Computed values

WSnS₂Te₂ [#156] | r2SCAN+rVV10+SOC | calculated band gap: 0.0 eV
NbSe [#194], in the unit cell of NbS | HISS | calculated band gap: 0.0 eV
CrNb₃ [#123] | HSE06 | calculated band gap: 0.0 eV
GaNaS₂ [#164], in the unit cell of NaInS₂ | PBEsol | calculated band gap: 1.4 eV
Al₂ZnGeN₄ [#6] | HSE06 | calculated band gap: 3.0 eV
CdLiPO₄ [#82] | HSE06 | calculated band gap: 5.1 eV
ordered Cs₂Si₀.₅Ge₀.₅S₃ [#8], at a pressure of 4 GPa | SCAN | calculated band gap: 3.0 eV
LaKO₂ [#166] | HSE06 | calculated band gap: 5.3 eV
Bi₂BaNa₄ [#166] | evGW@r2SCAN | calculated band gap: 1.0 eV
SnO₂ [#46] | r2SCAN | calculated band gap: 2.9 eV [lab value: SnO2 (P42/mnm): band gap 3.54 eV]
PbSnGe₄ [#44], [010]–[100] shear strain: +4.5% | LDA | calculated band gap: 0.0 eV
Ga₂CuAgO₄ [#187], at a pressure of 4.5 GPa | PBEsol | calculated band gap: 0.6 eV
ordered In₀.₆Ga₀.₄As₀.₄Sb₀.₆ [#160] | HSE06 | calculated band gap: 0.0 eV
AuNa₂PO₄ [#121] | HSE06 | calculated band gap: 2.0 eV
ordered Ti₀.₇₅Zr₀.₂₅ [#65] | r2SCAN | calculated band gap: 0.0 eV [lab value: Ti0.75Zr0.25 (alloy, α (hcp), P63/mmc): band gap 0 eV (a metal, no gap)]
ZnCN₂ [#122], at a pressure of 6 GPa | HSE06 | calculated band gap: 5.1 eV [lab value: ZnCN2 (I-42d) at ambient pressure: band gap 4.32 eV (indirect gap)]
15R-ZnS [#160], +1.6% (0001) biaxial strain | PBEsol | calculated band gap: 2.0 eV [lab value: unstrained ZnS (sphalerite, F-43m): band gap 3.6 eV]
ScSeF [#12], +2.25% (001) biaxial strain | evGW@r2SCAN | calculated band gap: 4.2 eV
GaScCdSe₂Te₂ [#5] | r2SCAN50+SOC | calculated band gap: 4.5 eV
tetragonal PtS, -2.4% biaxial strain in (110), no Poisson relaxation | TPSS | calculated band gap: 0.9 eV [lab value: unstrained PtS (P42/mmc): optical gap 0.8 eV (298 K)]
ordered In₀.₂Al₀.₈As₀.₂P₀.₂Sb₀.₆ [#8] | PBEsol | calculated band gap: 0.7 eV
SrTiO3 [R3c] | TASK | calculated band gap: 3.0 eV [lab value: SrTiO3 (perovskite): band gap 3.2 eV (indirect, approximate)]
ZrMgN₂ [#141], -1% (001) biaxial strain | r2SCAN | calculated band gap: 1.0 eV
Mg2PN3 [Cmc21], +0.5% uniaxial strain along [001] | HSE06 | calculated band gap: 5.1 eV [lab value: unstrained Mg2PN3 (Cmc21): band gap 5.0 eV (powder, diffuse reflectance)]